DFT results

crystal  space group  case  method  remark  result  observed
As₈Ga₇In  R3m, rhombohedral  -  SOGGA  doubtful: it includes the strain energy of another functional's geometry  formation energy -0.3 eV per atom  -
La₂NNi₂O₃  Fmmm, orthorhombic  -  PBEsol+DMFT  -  computed band gap 0.0 eV  -
RbCuS  I4/mmm  started as I-4m2  DFT (r2SCAN)  -  volume 33 Å³ per atom  -
Cd₂HgS₂Te  P3m1, trigonal  -  DFT (PBEsol)  -  elastic constant C44 12.23 GPa; Poisson's ratio (Hill average) 0.371; longitudinal speed of sound in a polycrystal 3.415 km/s; transverse speed of sound in a polycrystal 1.547 km/s; elastic Debye temperature 171.2 K  -
Pt₂S₂Se₄Ti  P3m1, trigonal  pressurized to 4 GPa  r²SCAN+D3(BJ)  without LO-TO splitting  highest zone-center phonon frequency 340 cm⁻¹  -
Ga₃GeRh₄  P4/mmm, tetragonal  -  DFT (r2SCAN)  -  bulk modulus 205 GPa  -
tetragonal LaOF  P4/nmm  -  HSE06+BSE  doubtful  binding energy of the lowest direct exciton 1.053 eV; energy of the lowest bright exciton 5.502 eV; refractive index at 589 nm with excitons 1.897  -
Ba₄SeTe₃  Pm3̄m, cubic  with the lattice vectors of Ba₄PoTe₃  DFT (r2SCAN)  without LO-TO splitting  highest zone-center phonon frequency 96 cm⁻¹  -
GaS  R-3m  -3% uniaxial strain along [11-20], other dimensions held  r²SCAN+rVV10  -  computed band gap 1.9 eV  GaS (3-layer polytype, R-3m): band gap = 2.55 eV (film, room-temperature photoluminescence)
tetragonal strontium acetylide  -  (100) plane strained biaxially by +0.5%  PET-OMat-S (machine-learned potential)  -  energy relative to the unstrained cell 0.439 meV/atom; mean in-plane stress, positive in tension 0.689 GPa  -
Al₃AsIn₃N₄Sb  Cm, monoclinic  -  hybrid DFT (HSE06)  -  computed band gap 0.0 eV  -
TaNbWRu3  Pm  -  PET-OMat-S (machine-learned potential)  -  shear modulus (Hill average) 86.39 GPa; Young's modulus (Hill average) 232.5 GPa; Poisson's ratio (Hill average) 0.346; longitudinal speed of sound in a polycrystal 5.233 km/s; transverse speed of sound in a polycrystal 2.541 km/s; elastic Debye temperature 339.2 K  -
MgPSb₃Si₂Zn  P1, triclinic  -0.8% strain applied along the [001] axis  DFT (PBEsol)  without LO-TO splitting  highest zone-center phonon frequency 435 cm⁻¹  -
Al₅As₃Ga₂P₄  R3m, rhombohedral  -  PET-OMat-S (machine-learned potential)  -  lowest optical phonon at the zone centre (negative if imaginary) 42.28 cm⁻¹; mean lattice thermal conductivity at 300 K 28.87 W/(m K); lattice thermal conductivity across the c axis at 300 K 34.59 W/(m K); lattice thermal conductivity along the c axis at 300 K 17.42 W/(m K); mean lattice thermal conductivity at 300 K with a single isotope of each element 29.16 W/(m K)  -
Co₂Mo₂NiPt  P4/mmm, tetragonal  with the lattice vectors of Fe₂Co₂PtNi  DFT (PBEsol)  -  lowest optical phonon at the zone centre (negative if imaginary) 113.7 cm⁻¹  -
CuIn₂  I4/mcm, tetragonal  with the lattice vectors of AuIn₂  hybrid DFT (HSE06)  -  lowest optical phonon at the zone centre (negative if imaginary) 46.54 cm⁻¹  -
CaLaZn₂  Fm3̄m, cubic  -  DFT (PBEsol)  doubtful  mean Fermi velocity 4.421 10⁵ m/s  -
SnSi2Ge3  I-4m2  -2% uniaxial strain along [001]  DFT (PBEsol)  -  energy relative to the unstrained cell 2.583 meV/atom; uniaxial stress, positive in tension -1.717 GPa  -
CdZn₃  R3̄m, rhombohedral  with the lattice vectors of Zn₃In  DFT (LDA)  -  density of states within about 0.2 eV of the Fermi level 0.340 states/eV per atom  -
SSe₅W₂Zr  P3m1, trigonal  -  r²SCAN+rVV10  without LO-TO splitting  highest zone-center phonon frequency 366 cm⁻¹  -
Au₄PdY  R3m, rhombohedral  -  DFT (r2SCAN)  -  density of states within about 0.2 eV of the Fermi level 0.473 states/eV per atom; Drude plasma energy (mean over directions) 4.148 eV; Drude plasma energy (in the basal plane) 4.407 eV; Drude plasma energy (along c) 3.573 eV; resistivity times mean free path, ρλ (mean over directions) 16.09 10⁻¹⁶ Ω m²; resistivity times mean free path, ρλ (in the basal plane) 14.68 10⁻¹⁶ Ω m²  -
GeSi₅Sn₂  Pm, monoclinic  -  DFT (PBEsol)  -  formation energy 0.1 eV per atom  -
GaNaO₄Si  I4̄, tetragonal  -  MS0  -  volume 13 Å³ per atom  -
Cs2ZnGeCl6  Fm-3m  -  optB86b-vdW+U  -  volume 27 Å³ per atom  -